formula & symmetry & system & measured & theory & remark & result \\
\hline
ZrTi₂N₂O₃ & #12 & - & - & hybrid DFT (HSE06) & - & lattice parameter along the a axis 10.14 Å; unit cell dimension b 3.912 Å; c-axis length 9.942 Å \\
MgNb₂O₆ & #14 & neutral V_O center (site 3 of 3), 36-atom simulation cell & - & DFT (r2SCAN) & - & average displacement of first-nearest-neighbor atoms away from the defect site 0.313 Å; maximum atomic displacement in the host lattice 0.473 Å \\
In3AlAs4 & P3m1 & - & - & PET-OMAD-S (machine-learned potential) & - & average volume per atom 26.9 Å³ per atom \\
MgHf₂In₃ (100) & #65 & 6.2 Å slab & - & BEEF-vdW & - & computed E_gap 0.00 eV \\
α-KLuW₂O₈ & - & neutral V_O center (site 3 of 4), 48-atom simulation cell & - & hybrid DFT (HSE06) & - & computed largest energy gap near the Fermi level 3.868 eV; computed HOMO-LUMO gap 0.961 eV \\
AuAsTe & #29 & - & - & rVV10 & without LO-TO splitting & highest optical phonon frequency at Γ 202 cm^-1 \\
Sc₂VAlO₆ & #146 & N_O center (site 2 of 2), 16.7% N doping & - & DFT (PBEsol) & - & density of electronic states g(E) within roughly 0.4 eV on either side of the Fermi level 0.134 states/eV per atom; spin polarisation in the vicinity of the Fermi level 90.74 %; M_tot per cell 1 μ_B; maximum site-projected spin moment 0.740 μ_B \\
Sc14HfTi & Amm2 & neutral Hf interstitial, 32-atom cell & - & hybrid DFT (HSE06) & - & density of electronic states g(E) within roughly 0.4 eV on either side of the Fermi level 1.036 states/eV per atom \\
LaTa₆Sn₆ & #191 & neutral V_Ta center, 26-atom simulation cell & - & BLYP & - & density of electronic states g(E) within roughly 0.4 eV on either side of the Fermi level 0.536 states/eV per atom \\
Hf₂IrSi₂ (100) & #127 & 12.4 Å slab & - & r²SCAN+SOC & - & work function φ 3.93 eV \\
ReO3-type WO₃ & - & - & WO3 (phase not stated): Debye temperature 380 K (1 to 55 K, calorimetric, heat capacity) & DFT (PBEsol) & - & polycrystalline longitudinal elastic wave velocity vl 7.763 km s⁻¹; polycrystalline shear wave velocity 4.323 km s⁻¹; Debye temperature from elastic constants 597.4 K \\
Sc5ZrRh4 & P4/mmm & (110) surface, 9.0 Å film & - & DFT (r2SCAN) & - & nearest-neighbor distance averaged over all atoms 2.719 Å; film thickness measured between the outermost atomic centers 6.919 Å; minimum atomic pair distance r_min 2.587 Å \\
A15 Ta₃Au & - & vanadium atom occupying an Au lattice site, 6.25% V doping & - & TM & - & density of electronic states g(E) within roughly 0.4 eV on either side of the Fermi level 1.033 states/eV per atom \\
La₃RuIn & #194 & - & - & r²SCAN+rVV10 & - & formation enthalpy -0.49 eV atom⁻¹ \\
Ti₂Ni₂Zn₃ & #166 & Pt_Ni center, 1-in-8 replacement & - & HSE12 & - & density of electronic states g(E) within roughly 0.4 eV on either side of the Fermi level 0.313 states/eV per atom \\
wolframite-type NiMoO₄ & - & Nb_Mo center, 1-in-4 replacement & undoped NiMoO4 (P2/c): band gap 1.7 eV (polycrystal, 295 K, optical reflectance edge) & hybrid DFT (HSE06) & - & computed largest energy gap near the Fermi level 1.390 eV; computed HOMO-LUMO gap 0.625 eV; M_tot per cell 7 μ_B; maximum site-projected spin moment 1.702 μ_B \\
Au2Ag3In2 & C2/m & (001) surface, 13.1 Å film & - & WC & doubtful & density of electronic states g(E) within roughly 0.2 eV on either side of the Fermi level 0.389 states/eV per atom \\
LaSc2NO2 & P-3m1 & neutral C interstitial, 54-atom cell, from the pure elements & - & DFT (PBEsol) & - & E_form 4.09 eV \\
Bi₂Se₃ & #167 & Sb_Bi center, 1-in-12 replacement & - & DFT (r2SCAN) & - & lattice parameter along the a axis 7.422 Å; c-axis length 19.72 Å; average distance from the impurity site to the 6 nearest atoms 2.884 Å; per-atom volume change ΔV/V0 -0.345 % \\
AgInSTe & Cc & - & - & hybrid DFT (HSE06) & - & minimum atomic pair distance r_min 2.500 Å \\
Ba₄Ge₂O & #11 & Pb_Ge center (site 1 of 2), 1-in-8 replacement & - & hybrid DFT (HSE06) & - & density of electronic states g(E) within roughly 0.4 eV on either side of the Fermi level 0.204 states/eV per atom \\
GeSi₃C₃Sn & #38 & - & - & r²SCAN+SOC & - & density of electronic states g(E) within roughly 0.2 eV on either side of the Fermi level 0.081 states/eV per atom \\
VMoPt₁₂Pd₂ & #139 & - & - & hybrid DFT (HSE06) & - & computed E_gap 0.00 eV \\
Ta₂W₃S₁₀ & #8 & - & - & rVV10 & - & formation enthalpy -1.00 eV atom⁻¹ \\